DFT results

Within r2SCAN, ZnMgO2 (space group P4/mmm, tetragonal) (+1% uniaxial deformation along [110]) is found to have an average lateral strain of -0.300 %.

PbSnTl2Br6 (space group R3, rhombohedral) was studied in MS0, where its hole effective mass mh* harmonically averaged over directions equals 0.369 m_e.

Within PBEsol, Hg2Zn2SeTe3 (space group P3m1, trigonal) (-0.8% equibiaxial strain in (10-10)) is found to have a ΔE vs. the undeformed cell of 0.838 meV/atom and an avg. in-plane stress (+ = tension) of -0.590 GPa.

Within PET-OMat-S (machine-learned potential), Pt2Ta (space group I4/mmm, tetragonal) is found to have a G_VRH of 71.49 GPa, a polycrystalline Young's modulus (Hill) of 195.0 GPa, a single-crystal elastic constant C11 of 284.2 GPa, a single-crystal elastic constant C12 of 252.0 GPa, a single-crystal elastic constant C13 of 162.1 GPa and a single-crystal elastic constant C33 of 424.6 GPa.

Within MACE-MPA-0 (machine-learned potential), In2Mg6N (space group P4/mmm, tetragonal) is found to have a single-crystal elastic constant C44 of 33.20 GPa, a Voigt-Reuss-Hill Poisson ratio ν_VRH of 0.278, a speed of sound (longitudinal, polycrystalline) of 4.768 km/s, a shear sound speed (polycrystalline) of 2.644 km/s and an elastic Debye temperature θD of 327.3 K.

RhKRb2F6 (space group Fm-3m, cubic) was studied in B1WC, where its calculated band gap Eg equals 4.3 eV.

CdPb4STe4 (space group R-3m, rhombohedral) (-0.8% equibiaxial strain in (0001)) was studied in PBEsol, where its lowest optical phonon frequency at Γ (imaginary shown as negative) equals 32.37 cm⁻¹.

AlInHf4 (space group P-6m2, hexagonal) (at the lattice parameters of Sc4InAl) was studied in LAK, where its density of electronic states g(E) within roughly 0.2 eV on either side of the Fermi level equals 0.876 states/eV per atom.

Within HSE06, InGa2AlSb4 (space group R3m) is found to have a calculated band gap Eg of 0.6 eV.

Ti3Ag5 (space group Amm2) was studied in PBEsol, where its density of electronic states g(E) within roughly 0.4 eV on either side of the Fermi level equals 0.956 states/eV per atom, its degree of spin polarisation around EF equals 8.61 %, its G_VRH equals 36.96 GPa, its polycrystalline Young's modulus (Hill) equals 100.8 GPa, its highest zone-center phonon frequency of the computed cell equals 215.2 cm⁻¹ and its maximum spin magnetic moment on a single atom equals 1.047 μB.

Cd2Zn2S3Se (space group Pm) was studied in r2SCAN+D4, where its electron effective mass equals 0.16 m_e.

CuScSe2 (space group I-42d) was studied in r2SCAN, where its formation energy per atom equals -1.1 eV atom⁻¹.

Within rev-vdW-DF2, InAgNi4 (space group Cmmm, orthorhombic) is found to have a calculated band gap Eg of 0.0 eV.

Ga5PAs2Sb2 (space group Imm2, orthorhombic) was studied in HSE06, where its electron effective mass equals 0.06 m_e.

Within PBEsol on HSE06 bands+SOC, In2ScYN4 (space group Pmm2, orthorhombic) is found to have an isotropically averaged electron mobility μe at 300 K of 516.8 cm² V⁻¹ s⁻¹, an electron mobility along the stress direction at 300 K of 712.1 cm² V⁻¹ s⁻¹ and a mean transverse electron mobility (⊥ to the loading axis, 300 K) of 419.2 cm² V⁻¹ s⁻¹.

TaLaBa2O6 (space group C2/m, monoclinic) (pressure: 2.5 GPa) was studied in HSE06, where its lowest optical phonon frequency at Γ (imaginary shown as negative) equals 66.35 cm⁻¹.

In4SOTe4 (space group Imm2, orthorhombic) was studied in r2SCAN+D3(BJ) (remark: doubtful: the cell and its end members may not have kept one structure), where its enthalpy of mixing ΔH_mix from the I41md end members In2STe2 and In2OTe2 equals 1.204 meV/atom.

TiTaNiAu (space group P4mm) was studied in RPA@r2SCAN, where its formation energy per atom equals -0.3 eV atom⁻¹.

Within PBEsol, InBiTe2 (space group R-3m, rhombohedral) is found to have a mean atomic volume of 32 Å³/atom.

Ga2ZnPtBa (space group I-4m2, tetragonal) was studied in LDA, where its mean atomic volume equals 21 Å³/atom.

Within DD-r2SCANH, vacancy-ordered double perovskite cesium titanium(IV) chloride is found to have a calculated band gap Eg of 5.1 eV. When Cs2TiCl6 (Fm-3m) is measured, the optical gap is 2.54 eV (film, optical absorption onset).

GaAlB2Sb4 (space group Cm) was studied in HISS+SOC, where its calculated band gap Eg equals 0.8 eV.

Within PET-OMAD-S (machine-learned potential), In2Pt2CdAl (space group P-4m2, tetragonal) (remark: without LO-TO splitting) is found to have a highest phonon wavenumber at q = 0 (without LO–TO splitting) of 231 cm⁻¹.

Within MEAM (force field), Pd5Ti3 (space group P4/mmm, tetragonal) (+1.5% equibiaxial strain in (001)) is found to have a lowest optical phonon frequency at Γ (imaginary shown as negative) of 78.71 cm⁻¹.

Within PET-MAD-S 1.6+D3(BJ) (machine-learned potential), β-mercury(II) sulfide (-0.5% uniaxial deformation along [001]) is found to have a ΔE vs. the undeformed cell of 0.036 meV/atom and a uniaxial stress σ (positive in tension) of -0.082 GPa.

Within HSE06+BSE, Sc3GaO6 (space group Cmc21) (at 12 GPa) is found to have a refractive index at 589 nm including excitonic effects of 2.168.

Within PBEsol, ZnCaSSe (space group Pmm2, orthorhombic) is found to have an electron effective mass of 0.22 m_e.

wurtzite cadmium(II) selenide (pressure: 2 GPa) was studied in r2SCAN+D4, where its calculated direct band gap equals 1.190 eV. When CdSe (α, P63mc) at ambient pressure is measured, the band gap is 1.74 eV (298 K).

Within SevenNet-l3i5 (machine-learned potential), Al3Co2Ir (space group P4/mmm, tetragonal) is found to have a mean atomic volume of 12 Å³/atom.

Within PBEsol, Al2In3P4N (space group Imm2, orthorhombic) is found to have a hole effective mass mh* harmonically averaged over directions of 0.219 m_e, a G_VRH of 39.00 GPa, a polycrystalline Young's modulus (Hill) of 101.5 GPa, a Voigt-Reuss-Hill Poisson ratio ν_VRH of 0.301 and a calculated Vickers hardness (empirical relation) of 5.888 GPa.

BiCdNa (space group F-43m, cubic) was studied in SOGGA, where its formation energy per atom equals -0.1 eV atom⁻¹.

Within SevenNet-0 (machine-learned potential), YInF6 (space group Fm-3m) (remark: without LO-TO splitting) is found to have a highest phonon wavenumber at q = 0 (without LO–TO splitting) of 596 cm⁻¹.